Simulation summary

Crystal  Space group  Theory  Remark  Result  experiment
La2InN3  C2/c, #15  DFT-HSE06  -  computed least direct gap 2.61 eV; computed band gap with spin-orbit coupling 2.61 eV  -
La2OSe2  P21/c, #14  DFT-HSE06  -  computed least direct gap 3.02 eV; computed band gap with spin-orbit coupling 2.91 eV  -
Cs2Np2ZrSe6  C2/m, #12  DFT-HSE06  -  computed least direct gap 1.49 eV  -
RaPb(SO4)2  Pmc21, #26  DFT-r2SCAN  -  computed least direct gap 5.24 eV; computed band gap with spin-orbit coupling 4.44 eV  -
Bi3In4S10  P-1, #2  DFT-HSE06  -  computed least direct gap 1.94 eV; computed band gap with spin-orbit coupling 1.29 eV; computed least direct gap with spin-orbit coupling 1.59 eV  -
TbAg2O4  C2/c  DFT-r2SCAN  4f levels left out  computed least direct gap 0.57 eV  -
RbBaPdF6  Imma, #74  DFT-HSE06  -  computed least direct gap 3.27 eV  -
FeWTe2  P3m1, #156  DFT-HSE06  -  computed least direct gap 0.52 eV  -
Zr3Sn2Se8  C2/m  DFT-HSE06  -  computed least direct gap 1.22 eV; computed band gap with spin-orbit coupling 0.88 eV; computed least direct gap with spin-orbit coupling 1.19 eV  -
AlPSe3  C2/m, #12  DFT-HSE06  -  computed least direct gap 1.39 eV; computed band gap with spin-orbit coupling 1.39 eV  -
Sr2V3O9  P21/c  DFT-HSE06  -  computed least direct gap 3.10 eV  -
Cs3NdDy2Te6  C2/m  DFT-HSE06  4f levels left out  computed least direct gap 2.49 eV; computed band gap with spin-orbit coupling 1.58 eV; computed least direct gap with spin-orbit coupling 2.36 eV  -
PaTcO5  C2/c  DFT-HSE06  -  computed least direct gap 0.71 eV  -
Eu3SnI8  R-3m, #166  DFT-HSE06  -  computed least direct gap 2.06 eV  -
Sr2SbI  R-3m, #166  DFT-HSE06  -  computed least direct gap 2.01 eV; computed band gap with spin-orbit coupling 1.52 eV; computed least direct gap with spin-orbit coupling 1.86 eV  -
CuZnGe2O6  C2/c  DFT-HSE06  -  computed least direct gap 3.92 eV  -
Li2CuCo(PO4)2  P21/m, #11  r2SCAN+U  -  computed least direct gap 0.96 eV  -
Ca2CrNbO6  P21/c, #14  GW (G0W0 from r2SCAN)  -  computed least direct gap 3.19 eV; computed band gap with spin-orbit coupling 3.05 eV; quasiparticle weight at valence top 0.71; quasiparticle weight at conduction bottom 0.76  -
Sr3In2As4  C2/m, #12  DFT-HSE06  -  computed least direct gap 0.97 eV; computed band gap with spin-orbit coupling 0.69 eV  -
C14H10ClN3O4  P-1, #2  DFT-HSE06  -  computed least direct gap 2.29 eV; computed band gap with spin-orbit coupling 2.29 eV  -
half-Heusler LuNiBi  -  DFT-HSE06  -  computed least direct gap 0.74 eV; computed band gap with spin-orbit coupling 0.08 eV; computed least direct gap with spin-orbit coupling 0.67 eV  -
YBiV2O8  I-4m2  GW (G0W0 from r2SCAN)  -  computed least direct gap 4.92 eV; quasiparticle weight at valence top 0.76; quasiparticle weight at conduction bottom 0.74; computed band gap with spin-orbit coupling 4.49 eV; computed least direct gap with spin-orbit coupling 4.64 eV  Bi0.5Y0.5VO4 (alloy, I41/amd): band gap 2.7 eV (diffuse reflectance onset)
Sr2LaRuO6  C2/m, #12  DFT-r2SCAN  -  computed least direct gap 1.38 eV  -
Li2BeGeS4  I-4, #82  DFT-HSE06  -  computed least direct gap 4.20 eV; computed band gap with spin-orbit coupling 3.88 eV  -